Formula; Symmetry; Case; Method; Remark; Result; lab value
HgGe2O5; P-1; -; PBEsol; -; volume per atom 11.8 Å³/atom; -
Co2PtAl4; R3m; ordered R3m structure with 75% unlike-atom pairs; LDA; -; calculated band-gap energy 0.00 eV; -
BiSbSe2Te; P3m1; -; HSE12; -; calculated band-gap energy 0.96 eV; BiSbSe2Te (tetradymite solid solution, R-3m): band gap 0.3 eV (77 K, scanning tunneling spectroscopy)
CN6O; Pnma; +2.25% biaxial strain parallel to (001); rev-vdW-DF2; doubtful: the pseudopotential, basis or grid may have caused an error; "energy relative to the unstrained structure 0.282 meV atom⁻¹; avg. in-plane stress (+ = tension) 0.456 GPa"; -
VCoGe2; P4/nmm; +1% biaxial strain in the (001) plane, other dimensions held; HSE06; -; "electronic density of states near the Fermi level (within about 0.2 eV) 0.399 states/eV per atom; energy relative to the unstrained structure 3.208 meV atom⁻¹; avg. in-plane stress (+ = tension) 3.729 GPa"; -
C12H12N2Te2; P-1; uniaxial strain ∥ [001]: +1.2%; HSE06+D3(BJ); -; calculated lowest direct bandgap 2.142 eV; -
C12H24N2S2; P-1; under 4.5 GPa pressure; r²SCAN+D3(BJ); -; CBM effective mass 2.50 m_0; -
Pb3Ge6C; R3m; on the lattice of Sn3Ge6C; PBEsol; -; "average distance from each atom to its closest neighbor 2.420 Å; mean radius of the first coordination shell around the lead site 2.674 Å"; -
Sc4Ru3Pd; I4/mmm; -; PET-MAD-S 1.6 (machine-learned potential); -; enthalpy of formation -0.74 eV atom⁻¹; -
Bi2SeO6; Cmce; -; r²SCAN; -; volume per atom 12.5 Å³/atom; -
Pd5AuC2; C2; on the lattice of NiPd5C2; r²SCAN; -; electronic density of states near the Fermi level (within about 0.2 eV) 0.298 states/eV per atom; -
La3Ni2N6; I4/mmm; under 1.5 GPa pressure; r²SCAN; -; volume per atom 13.2 Å³/atom; -